Crystal, Space group, Case, Theory, Remark, Result, experiment
chalcopyrite LiAlTe2, -, -, first-order quasi-harmonic phonons in HSE06 (with r2SCAN's k-mesh correction), -, average linear thermal expansion coefficient at 300 K (HSE06) 11.3 ppm/K; HSE06-calculated mean Grüneisen constant at 300 K 0.79; thermal pressure coefficient γV at 300 K calculated with HSE06 0.99 MPa/K; quasi-harmonic atomic volume at 300 K (HSE06) 30.42 Å³/atom; degree of cancellation of the positive part of the thermal expansion by negative-γ phonon modes at 300 K with the HSE06 hybrid functional 11 %; αa(300 K) from HSE06 19.0 ppm/K, -
InSbSe3, P2_1/m, -, r2SCAN+rVV10, -, V/N 27 Å³/atom, -
lithium samarium sulfide LiSmS2, R-3m, -, hybrid DFT (HSE06), 4f levels left out, calculated bandgap 2.7 eV, -
K3SbSe4, R3c, -, r2SCAN+rVV10, -, B0 17 GPa, -
sodium zirconium nitride Na2ZrN2, P-3m1, -, DFT (r2SCAN), -, "Drude plasma frequency calculated with r2SCAN 2.20 eV; line resistivity at 8 nm linewidth and 300 K (square cross-section, r2SCAN) 61.8 μΩ·cm; ρph(77 K) from Ziman's resistivity formula 2.60 μΩ·cm; electron transport lifetime τtr at 300 K (Drude model, r2SCAN) 33.0 fs; temperature coefficient of the phonon-limited resistivity at 300 K in r2SCAN 0.433 % per K; ratio of the largest to the smallest principal resistivity calculated with r2SCAN 1.94", -
ruarsite (RuAsS), -, -, DFT (r2SCAN), -, crystal density 7.09 g/cm3; energy above the convex hull of competing phases -22 meV atom⁻¹; E_coh 4.63 eV per atom, "density = 7.08 g/cm³ (arsenopyrite type, 298 K, X-ray density)"
AgCuHgSiSe4, I-4, (001)-oriented surface, DFT (r2SCAN), -, specific surface energy 0.3 J/m^2, -
Ca2(O2)Cl2, C2/m, -, evGW0 from r2SCAN, -, smallest direct gap from eigenvalue self-consistent GW0 7.41 eV, -
bismuth thorium telluride BiThTe, P4/nmm, -, r2SCAN+rVV10, -, shear modulus 32 GPa; E 83 GPa, -
cadmium telluride CdTe, -, -, r2SCAN+rVV10, -, "κL along a at 300 K (BTE, r2SCAN) 5.52 W/(m·K); BTE-calculated b-direction phonon thermal conductivity κph at 300 K in r2SCAN 5.52 W/(m·K); c-axis κ_lat at 300 K from first-principles Boltzmann transport (r²SCAN) 5.52 W/(m·K); thermal-conductivity-weighted median phonon mean free path at 300 K from r2SCAN BTE calculations 159.0 nm; isotropic average of the lattice thermal conductivity tensor at 300 K without isotopic disorder (phonon Boltzmann equation, r2SCAN meta-GGA) 5.66 W/(m·K); four-phonon scattering fraction for heat-carrying modes at 300 K from the Boltzmann transport equation with r2SCAN 35.6 %", "thermal conductivity = 8 W/(m K) (295 K), thermal conductivity = 6.2 W/(m K)"
Na5Ca3Sb2O10, P1, -, r2SCAN+U, -, ΔHf -2.3 eV per atom, -
Ba3Mn2O8, R-3m, "temperature: 100, grain: 150", DFT (r2SCAN), -, four-phonon scattering fraction for heat-carrying modes at 100 K from the Boltzmann transport equation with r2SCAN 24.6 %; thermal-conductivity-weighted median phonon mean free path at 100 K from r2SCAN BTE calculations 22.5 nm, -